DFT results

When trigonal Sc3Ru2Pt (P-3m1, #164) is calculated with LDA, the electronic DOS in a window of about ±0.4 eV centered on the Fermi energy is 0.434 states/eV per atom.

We ran MACE-MPA-0 (machine-learned potential) on the orthorhombic Zn2AlNO2(100) surface (Cmc2_1, #36) (4.7 Å slab) and found that its E_surf is 0.90 J/m².

We ran HSE06 on the tetragonal Cd2HgSSe2(100) surface (I-4m2, #119) (6.4 Å slab) and found that its average nearest-neighbor distance ⟨d_NN⟩ is 2.562 Å, its film thickness t from the outermost nuclear positions is 4.708 Å and its minimum atomic pair distance r_min is 2.485 Å.

We ran HSE06 on the monoclinic Cd2P3I(010) surface (C2/c, #15) (9.3 Å slab) and found that its calculated smallest direct gap is 0.811 eV. Experimentally, bulk Cd2P3I (Cc) has a band gap of 1.83 eV.

We ran PBEsol on the trigonal RbKCd2As2(11-20) surface (P-3m1, #164) (6.8 Å slab) and found that its calculated bandgap energy is 0.36 eV.

When the (100) surface of ZrSnS4 (P21) (12.5 Å film) is calculated with HSE12, the calculated bandgap energy is 1.63 eV.

We ran r²SCAN on Hg substituting for In (9-fold site) in Y3PtIn5 (P31m) (1 in 15) and found that its substitution energy is -0.04 eV.

We ran HISS on the cubic TaW(311) surface (Fd-3m, #227) (7.7 Å slab) and found that its calculated bandgap energy is 0.00 eV.

We ran WC on a neutral La vacancy in LaCu4AsP2 (P4/nmm) (32-atom cell, from the pure elements) (remark: doubtful: it includes the strain energy of another functional's geometry) and found that its ΔE_f is 4.30 eV.

We ran PBEsol on a neutral As-on-In antisite (site 1 of 3) in In3Al3P5As (P1) (24-atom cell, from the pure elements) and found that its ΔE_f is 1.77 eV.

We ran LDA on the (110) surface of MgTaIr2 (P4/mmm) (6.3 Å film) and found that its electron work function is 4.56 eV.

When an aluminum substitutional on carbon (Al_C) in rhombohedral K2MgC2O6 (R-3m, #166) (1/8 substitution) is calculated with PBEsol, the substitution energy is 0.61 eV.

When a neutral sulfur-on-niobium antisite (S_Nb) in trigonal Nb2Pt3S8Se2 (P-3m1, #164) (calculated in a cell of 45 atoms) is calculated with rVV10 (remark: doubtful: the cells may differ in a second way, such as a distortion that only some of them made, so their differences needn't come from the stated change), the electronic DOS in a window of about ±0.4 eV centered on the Fermi energy is 0.272 states/eV per atom.

When a free-standing 2D crystal of monoclinic Bi5SbSe3Te6 (Cm, #8) (thickness of 2 layers) is calculated with HSE12, the calculated bandgap energy is 1.00 eV.

When a neutral titanium vacancy defect (Vac_Ti) in tetragonal Zr2TiNbN4 (P4mm, #99) (vs. pure elements, 32 atoms/cell) is calculated with PET-OMat-S (machine-learned potential), the ΔE_f is 2.17 eV.

When Ge substituting for Al in Ca5Ag2Al (Fmmm) (1 in 4) is calculated with r²SCAN, the substitution energy is -1.05 eV.

We ran MACE-MPA-0 (machine-learned potential) on the (101) surface of BaAl2Te4 (P4/nbm) (10.5 Å film) and found that its E_surf is 0.38 J/m².

When tetragonal Ti8Co7Ir (I4/mmm, #139) is calculated with r²SCAN, the formation enthalpy is -0.51 eV/atom.

When Ba2Zn7Al (P-4m2) is calculated with LDA, the electronic DOS in a window of about ±0.4 eV centered on the Fermi energy is 0.618 states/eV per atom.

We ran WC on the tetragonal Ti3TaIn2(110) surface (P4/mmm, #123) (9.3 Å slab) and found that its electronic DOS in a window of about ±0.2 eV centered on the Fermi energy is 1.426 states/eV per atom.

When a neutral hafnium-on-zirconium antisite (Hf_Zr) (site 2 of 2) in hexagonal HfZr3N4 (P-6m2, #187) (vs. pure elements, 32 atoms/cell) is calculated with HSE06 (remark: doubtful: it includes the strain energy of another functional's geometry), the ΔE_f is 0.12 eV.

When Ti5Si (R32) is calculated with PBEsol, the electronic DOS in a window of about ±0.2 eV centered on the Fermi energy is 0.932 states/eV per atom.

When the orthorhombic RuFeSi(100) surface (Cmcm, #63) (3.8 Å slab) is calculated with rVV10+SOC, the max. atomic spin moment m_s is 1.717 μ_B and the largest magnitude of the atomic orbital moment μ_L is 0.081 μ_B.

We ran MACE-MPA-0 (machine-learned potential) on monoclinic CuGaSTe (Cc, #9) and found that its softest optical mode frequency at q = 0 (negative if unstable) is 64.25 cm^-1.

When a bismuth substitutional on copper (Bi_Cu) in orthorhombic Ba2CuO3 (Immm, #71) (x_Bi = 11.1%) is calculated with HSE06 (remark: doubtful: the cells may differ in a second way, such as a distortion that only some of them made, so their differences needn't come from the stated change), the electronic DOS in a window of about ±0.4 eV centered on the Fermi energy is 0.116 states/eV per atom.

We ran PBEsol on the cubic TaPtCuZn(110) surface (F-43m, #216) (17.4 Å slab) and found that its electronic DOS in a window of about ±0.2 eV centered on the Fermi energy is 0.559 states/eV per atom.

We ran r²SCAN on monoclinic BaCuCrTe3 (P2_1/m, #11) and found that its formation enthalpy is -0.89 eV/atom.

We ran r²SCAN on the orthorhombic Pb4S3Se(100) surface (Pmmn, #59) (10.5 Å slab) and found that its calculated bandgap energy is 0.22 eV.

We ran PBEsol on a sodium substitutional on zirconium (Na_Zr) in tetragonal Zr2Cu2GeSiP2 (P-4m2, #115) (1/8 substitution) and found that its electronic DOS in a window of about ±0.4 eV centered on the Fermi energy is 0.242 states/eV per atom.

When Nb substituting for Cu in β-CuCNS (R3m) (1 in 8) is calculated with SCAN0 (remark: doubtful), the calculated largest gap near E_F is 2.142 eV. Measurements on undoped CuCNS (beta, hexagonal (rhombohedral), R3m) find a band gap of 3.6 eV (powder, UV-visible absorption).

We ran PBEsol on the tetragonal NbAuAl(100) surface (I4mm, #107) (8.9 Å slab) and found that its E_surf is 2.01 J/m².

When a free-standing 2D crystal of monoclinic Hf2PtSe3Te3 (Cm, #8) (thickness of 2 layers) is calculated with rVV10, the IP is 5.02 eV.